Simulation summary

IrPtSi2 in Pmn21 | r2SCAN meta-GGA | density of states within about 0.2 eV of the Fermi level: 0.121 states/eV per atom
rhombohedral VNaO2 in No. 166 | GGA-PBEsol (remark: not the ground state) | density of states within about 0.2 eV of the Fermi level: 0.762 states/eV per atom | mean Fermi velocity: 0.928 10⁵ m/s | spin polarisation near the Fermi level: 93.42 % | largest spin moment on one atom: 1.782 μB [observed: VNaO2 (C2/m): ordered moment = 0.98 μB (powder, for V)]
C11b tungsten disilicide, -2.4% biaxial strain parallel to (001) | GGA-PBEsol | density of states within about 0.2 eV of the Fermi level: 0.098 states/eV per atom | energy relative to the unstrained cell: 27.21 meV/atom | mean in-plane stress, positive in tension: -14.05 GPa
rhombohedral Ga4Ni3Pt in No. 146, +1.5% biaxial strain parallel to (0001) | MS2 | density of states within about 0.2 eV of the Fermi level: 0.324 states/eV per atom
LiPt6Zn in P4/mmm | DFT-LDA | density of states within about 0.2 eV of the Fermi level: 0.689 states/eV per atom
trigonal MoPtSe3Te in No. 156 | DFT-LDA | density of states within about 0.2 eV of the Fermi level: 0.581 states/eV per atom
PbGe in F-43m | r2SCAN meta-GGA | density of states within about 0.2 eV of the Fermi level: 0.139 states/eV per atom
Ag3Cu3Sn2 in Amm2, +1.6% biaxial strain in the (001) plane, other dimensions held | GGA-PBEsol | density of states within about 0.2 eV of the Fermi level: 0.277 states/eV per atom | mean in-plane stress, positive in tension: 3.537 GPa